First-principles data

| formula | space group | system | theory | result | measured |
|---|---|---|---|---|---|
| tetragonal SrCuF4 | I4/mcm | - | DFT-PBE | atomic volume 15 A^3/atom | volume = 14.16 Å³/atom (diffraction) |
| Li2LaReN4 | I-42m | - | DFT-PBE | E_f -0.8 eV/atom | - |
| orthorhombic Cr2Pt5Al | Cmmm | - | DFT-PBE | magnetic moment 0.9 μB per atom | - |
| Ti3WB6 | Amm2 | - | DFT-r2SCAN | magnetic moment 0.0 μB per atom | - |
| B2 TmMg | Pm-3m | - | DFT-PBE | incompressibility 45 GPa | - |
| orthorhombic sodium sulfide (Na2S) | Pnma | - | HSEsol | calculated minimum direct band gap 3.21 eV; mass density 2.08 g cm⁻³; E_hull (compound itself excluded from the hull) 34 meV atom⁻¹ | Na2S (Fm-3m): density = 1.856 g/cm³ (293 K) |
| NiGe | P4/nmm | - | DFT-r2SCAN | calculated Eg 0.0 eV | - |
| monoclinic Ba3Ga2Al2O9 | C2 | - | DFT-r2SCAN | mass density 4.58 g cm⁻³; E_hull (compound itself excluded from the hull) 56 meV atom⁻¹; cohesive energy of the solid 5.61 eV/atom | - |
| orthorhombic AgMgScF6 | Imma | - | DFT-r2SCAN | E_f -3.4 eV/atom | - |
| monoclinic BaAgOS | C2/m | - | DFT-HSE06 | atomic volume 21 A^3/atom | - |
| FeSi-type RhSn | - | - | DFT-r2SCAN | modulus of rigidity 63 GPa; Young's modulus 166 GPa | - |
| monoclinic sodium hexachlorohafnate (Na2HfCl6) | P21/c | - | r2SCAN+rVV10 | magnetic moment 0.0 μB per atom | - |
| triclinic TlHg2AuO4 | P-1 | - | rev-vdW-DF2 | E_f -0.4 eV/atom | - |
| orthorhombic Y2CuGa | Amm2 | - | DFT-r2SCAN | mass density 5.69 g cm⁻³; E_hull (compound itself excluded from the hull) 44 meV atom⁻¹; cohesive energy of the solid 4.20 eV/atom; DOS at EF 0.77 per eV per atom | - |
| YbMgSn | P63mc | - | DFT-r2SCAN | incompressibility 44 GPa | - |
| CsFePdF6 | Pmmm | - | r2SCAN+U | highest magnetic moment on any atom 4.02 μB; magnetization 0.00 T; energy by which FM order is favored over the best competing order -83 meV per magnetic atom | - |
| orthorhombic RbScF4 | Pmmn | - | r2SCAN+rVV10 | E_f -3.9 eV/atom | - |
| rhombohedral Nb5ReRu4 | R-3m | - | DFT-PBE | incompressibility 233 GPa | - |
| trigonal TiTaMoO6 | P-31m | transition: Néel | PBE force theorem | force-theorem Weiss temperature -695 K; magnon bandwidth from the magnetic force theorem 353 meV; spin-wave velocity (magnetic force theorem) 124.4 km s⁻¹ | - |
| tetragonal KLiMnTe2 | I-4m2 | - | r2SCAN+rVV10 | highest magnetic moment on any atom 4.29 μB; magnetization 0.00 T; energy by which FM order is favored over the best competing order -90.9 meV per magnetic atom | - |
| Rb2GeTe5 | I4/mcm | - | DFT-HSE06 | calculated minimum direct band gap 0.76 eV; calculated Eg^SOC 0.70 eV | - |
| cubic CsMnWBr6 | F-43m | - | r2SCAN+rVV10 | atomic volume 32 A^3/atom | - |
| trigonal bismuth oxide (Bi2O3) | P-3m1 | - | DFT-HSE06 | calculated Eg 2.0 eV | Bi2O3 (phase not stated): band gap = 2.8 eV (n-type electrode) |
| orthorhombic Mn3FeSb4 | Cmce | - | DFT-r2SCAN | mass density 7.00 g cm⁻³; E_hull (compound itself excluded from the hull) 46 meV atom⁻¹; cohesive energy of the solid 3.20 eV/atom; DOS at EF 0.40 per eV per atom | - |